We ran DFT (r2SCAN) on WO2 (tungsten dioxide) (P21/c, No. 14) and found that its D(E) averaged from about 0.4 eV below to about 0.4 eV above EF is 0.168 states/eV per atom.

We ran DFT (LDA) on Ni11Ge2Se4 (P4mm, No. 99) (+2.4% biaxial strain in the (001) plane) and found that its D(E) averaged from about 0.4 eV below to about 0.4 eV above EF is 0.744 states/eV per atom.

We ran DFT-PBE on antiperovskite GaMn3C (spins alternating (111) planes) and found that its D(E) averaged from about 0.4 eV below to about 0.4 eV above EF is 0.813 states/eV per atom, its maximum atom-resolved spin moment is 1.739 μ_B and its energy referenced to the solution from a ferromagnetic initial guess is -6.46 meV per Mn atom. As measured, GaMn3C (Pm-3m) has an ordered moment of 1.8 μB (for Mn, neutron diffraction).

When NbZr2HfO8 (Cm, No. 8) is calculated with SCAN (remark: doubtful), the D(E) averaged from about 0.4 eV below to about 0.4 eV above EF is 0.252 states/eV per atom.

We ran DFT-PBEsol on Ni4YYb3Sb4 (P-43m, No. 215) (at 12 GPa) and found that its D(E) averaged from about 0.4 eV below to about 0.4 eV above EF is 3.219 states/eV per atom, its spin polarization near EF is -31.68 % and its maximum atom-resolved spin moment is 0.315 μ_B.

When Mn3CoLi2O8 (R-3m, No. 166) is calculated with DFT (r2SCAN) (remark: doubtful), the D(E) averaged from about 0.4 eV below to about 0.4 eV above EF is 0.255 states/eV per atom and the spin polarization near EF is -72.42 %.

When Ni3CoSi8 (P4/mmm, No. 123) (+2.25% shear strain between [110] and [001]) is calculated with DFT-PBEsol, the D(E) averaged from about 0.4 eV below to about 0.4 eV above EF is 0.183 states/eV per atom, the total energy per atom referenced to zero strain is 2.189 meV per atom and the shear stress is 2.447 GPa.

When NbHf2TiO8 (P2, No. 3) (+1.5% uniaxial strain along [010]) is calculated with DFT-PBEsol (remark: doubtful: the average over energy may be far from the value at the Fermi level itself, and can even change the other way), the D(E) averaged from about 0.4 eV below to about 0.4 eV above EF is 0.326 states/eV per atom and the spin polarization near EF is 52.67 %.